AlAg (Pm-3m); EAM (force field); volume: 17.9 Å³ per atom [experimental value: AlAg (R-3m): volume = 17.18 Å³/atom (diffraction)]
Au3Cu3Sn5Bi (P3m1), (0001) in-plane biaxial strain of +1.6%; PBEsol; volume: 21.3 Å³ per atom